{"formula": "Li3BO3", "sg": "P63/m", "xc": "PBEsol, harmonic", "minimum PBEsol ω_opt at Γ (< 0 if imaginary) [1/cm]": 137, "highest Γ-point phonon frequency without LO-TO splitting (PBEsol) [1/cm]": 1286, "lowest phonon frequency at cell-doubling q-points (PBEsol, negative if imaginary) [1/cm]": 64, "largest imaginary phonon frequency from PBEsol (shown as negative, 0 if none) [1/cm]": 0, "maximum phonon frequency (PBEsol) [1/cm]": 1364, "PBEsol mean phonon frequency ⟨ω⟩ [1/cm]": 509}
{"formula": "GaHf2Sb3", "sg": "P-4m2, tetragonal", "xc": "DFT (PBEsol)", "line resistivity at 8 nm linewidth and 300 K (square cross-section) [μΩ-cm]": 40.7}
{"formula": "GdSbO2Br2", "sg": "P4mm", "xc": "r²SCAN+rVV10", "volumetric mass density [g/cm^3]": 6.65, "cohesion energy [eV atom⁻¹]": 4.79}
{"formula": "Ga3InAsP3", "sg": "Pmm2, orthorhombic", "xc": "a calculation of effective masses (r²SCAN on HSE06's structure, without spin-orbit coupling)", "hole effective mass in the lightest direction [m_0]": 0.14, "energy separation between the highest and second-highest valence bands at the VBM k-point [eV]": 0.24, "smallest vertical gap to the next band up among states near the conduction band edge [eV]": 0.22, "minimum splitting between the top two valence bands near the VBM [eV]": 0.15, "mean m* of the heavier charge carrier (r²SCAN) [m_0]": 0.36}
{"formula": "Sb2AsO8P", "sg": "Pm, monoclinic", "xc": "r2SCAN meta-GGA", "remark": "without LO-TO splitting", "highest-frequency Γ mode without LO–TO splitting [1/cm]": 1057}
{"formula": "RhMo11", "sg": "Immm, orthorhombic", "xc": "DFT-LDA", "TDDFT reflectance at 58.4 nm [%]": 33.4, "TDDFT reflectance at 30.4 nm [%]": 6.98, "inverse absorption coefficient α⁻¹ at 58.4 nm from time-dependent density functional theory [nm]": 5.8, "inverse absorption coefficient α⁻¹ at 30.4 nm from time-dependent density functional theory [nm]": 4.6}
{"formula": "NaCl-type YAs", "xc": "r2SCAN meta-GGA", "magnetic moment per atom [μB per atom]": 0.00}
{"formula": "NiSbSe", "sg": "P213", "experiment": "volume = 18.79 Å³/atom (diffraction)", "xc": "r2SCAN meta-GGA", "volume per atom [Å³/atom]": 18.9}
{"formula": "Tl2Au", "sg": "I4/mcm, tetragonal", "experiment": "superconducting temperature = 4.2 K (CuAl2 type (C16), metastable, splat cooled)", "xc": "isotropic Eliashberg theory in PBEsol", "isotropic Eliashberg Tc [K]": 2.1}
{"formula": "LiI3", "sg": "P42/m, tetragonal", "xc": "r2SCAN meta-GGA", "maximum eigenvalue of the hole effective-mass tensor [m_0]": 2.41, "m*_DOS,h [m_0]": 1.80, "energy separation between the highest and second-highest valence bands at the VBM k-point [eV]": 0.61, "minimum splitting between the top two valence bands near the VBM [eV]": 0.33, "electron DOS effective mass m*_DOS (limited) [m_0]": 2.98}
{"formula": "B3 AgCl", "xc": "r²SCAN+rVV10", "magnetic moment per atom [μB per atom]": 0.00}
{"formula": "ZrOF2·3H2O", "sg": "Cmcm, orthorhombic", "xc": "r²SCAN+rVV10", "εs": 9.7}
{"formula": "TlKF2", "sg": "P4/mmm, tetragonal", "xc": "optB86b-vdW", "volumetric mass density [g/cm^3]": 5.70, "signed distance to the hull of all other phases (positive above) [meV per atom]": 19}
{"formula": "In2SiF6", "sg": "Fm-3m, cubic", "xc": "HSE06 hybrid DFT", "computed minimum direct band gap [eV]": 4.58}
{"formula": "Zr3O", "sg": "R-3c", "xc": "r²SCAN+rVV10", "spin polarization P of the electric current (P < 0 for minority spin) [%]": 0.0, "root-mean-square Fermi speed ⟨v_F²⟩^(1/2) [10⁵ m/s]": 3.08, "minimum plasma frequency over all directions [eV]": 1.75, "resistivity–mean free path product [10⁻¹⁶ Ω m²]": 34.5, "ρλ along the best axis [10⁻¹⁶ Ω m²]": 21.1, "resistivity–mean free path product along the least favorable axis [10⁻¹⁶ Ω m²]": 50.8}
{"formula": "SnPtF6", "sg": "R-3, rhombohedral", "xc": "r²SCAN+rVV10", "volumetric mass density [g/cm^3]": 5.97, "signed distance to the hull of all other phases (positive above) [meV per atom]": 238, "cohesion energy [eV atom⁻¹]": 3.75}
{"formula": "ScNa3Br6", "sg": "P21/c, monoclinic", "xc": "r2SCAN meta-GGA", "εs": 10.1}
{"formula": "BeCsP", "sg": "Cmcm, orthorhombic", "xc": "r2SCAN meta-GGA", "magnetic moment per atom [μB per atom]": 0.00}
{"formula": "Ga8CoHf2", "sg": "P4/mmm, tetragonal", "xc": "r2SCAN meta-GGA", "spin polarization P of the electric current (P < 0 for minority spin) [%]": 0.0, "minimum plasma frequency over all directions [eV]": 3.20, "ωp (maximum over directions) [eV]": 5.98, "resistivity–mean free path product [10⁻¹⁶ Ω m²]": 13.3, "resistivity scaling figure of merit ρλ (best axis) [10⁻¹⁶ Ω m²]": 10.5, "resistivity–mean free path product along the least favorable axis [10⁻¹⁶ Ω m²]": 28.7}
{"formula": "CaLaO2I", "sg": "Cmcm", "case": "temperature: 300", "xc": "PET-MAD, anharmonic (SCPH), static frequency at 300 K, on a structure that the potential relaxed and DFT didn't", "static frequency of the lowest Γ-point optical phonon at room temperature from SCPH with a machine-learned potential [1/cm]": 43}
{"formula": "low-temperature covellite (CuS)", "xc": "r²SCAN+rVV10", "optical transmission window width above the lowest-energy plasmon [eV]": 0.43, "spectral bandwidth of optical hyperbolicity [eV]": 1.00, "chroma": 15, "L* colour parameter": 51, "color coordinate a*": -4, "b* value": -14}
{"formula": "TaGe2", "sg": "Cmcm, orthorhombic", "experiment": "TaGe2 (phase not stated): band gap = 0 eV (metallic, no gap)", "xc": "r²SCAN+rVV10", "computed bandgap energy [eV]": 0.00}
{"formula": "K3NaS2O8", "sg": "P-3m1, trigonal", "xc": "r²SCAN+rVV10", "ΔEf [eV atom⁻¹]": -2.08}
{"formula": "Ga3K2Se4", "sg": "P-6m2, hexagonal", "xc": "r²SCAN+rVV10", "volumetric mass density [g/cm^3]": 4.08, "signed distance to the hull of all other phases (positive above) [meV per atom]": 64, "cohesion energy [eV atom⁻¹]": 3.36}
{"formula": "rocksalt ScS", "experiment": "volume = 17.23 Å³/atom (diffraction)", "xc": "r²SCAN+rVV10", "volume per atom [Å³/atom]": 17.5}
{"formula": "Rh3Te2", "sg": "Cmcm, orthorhombic", "experiment": "volume = 17.70 Å³/atom (diffraction)", "xc": "r2SCAN meta-GGA", "volume per atom [Å³/atom]": 18.0}
{"formula": "ScNaS2", "sg": "P63/mmc, hexagonal", "case": "carriers: holes", "xc": "full matrix elements in PBEsol, on HSE06's bands", "mobility of holes computed using the full matrix elements [cm2/V·s]": 32}
{"formula": "K2GeTeO6", "sg": "P-31c, trigonal", "xc": "HSE06+D3", "volume per atom [Å³/atom]": 13.7}
{"formula": "monoclinic CuF2", "sg": "P21/c, monoclinic", "experiment": "ordered moment = 0.75 μB (for Cu, at 1.9 K, by neutron diffraction, on a powder)", "xc": "r2SCAN meta-GGA", "maximum atomic magnetic moment μ_max [μ_B]": 0.74, "net magnetization [T]": 0.00, "energy of the lowest non-ferromagnetic order relative to the ferromagnetic state [meV per magnetic atom]": -27}
{"formula": "Ru2LaGe2", "sg": "I4/mmm, tetragonal", "xc": "r2SCAN meta-GGA", "ΔEf [eV atom⁻¹]": -0.74}
{"formula": "PbICl", "sg": "Pnma, orthorhombic", "xc": "r²SCAN+rVV10", "ΔEf [eV atom⁻¹]": -1.10}
{"formula": "LaGeSbO6", "sg": "P312, trigonal", "xc": "HSE06 hybrid DFT", "computed minimum direct band gap [eV]": 5.72, "computed band gap in the presence of spin-orbit coupling [eV]": 5.52}